compound	symmetry	method	result	measured
RbNaCoO3	Cmcm	r2SCAN+U	ρ 4.22 g/cm3; energy relative to competing phases 47 meV/atom	-
yttrium copper silicide YCuSi	P63/mmc	DFT-PBEsol	magnetic moment per atom 0.0 μB/atom	-
cadmium platinum oxide CdPt3O6	Cmmm	r2SCAN+rVV10	cell volume per atom 12 A^3/atom	-
PdBr2	C2/m	optB86b-vdW	ρ 5.46 g/cm3; energy relative to competing phases 41 meV/atom	PdBr2 (amorphous): density 5.173 g/cm³ (288 K)
Tl5Ag9Se6	P312	DFT-PBE	magnetic moment per atom 0.0 μB/atom	-
barium yttrium gallium telluride Ba2YGaTe5	Ima2	DFT-r2SCAN	magnetic moment per atom 0.0 μB/atom	-
Cs3SbO3	P213	HSEsol	cell volume per atom 27 A^3/atom	volume 27.24 Å³/atom (293 K, diffraction)
Nb2I3Br5	Cm	r2SCAN+rVV10	ρ 5.03 g/cm3; E_coh 3.39 eV/atom	-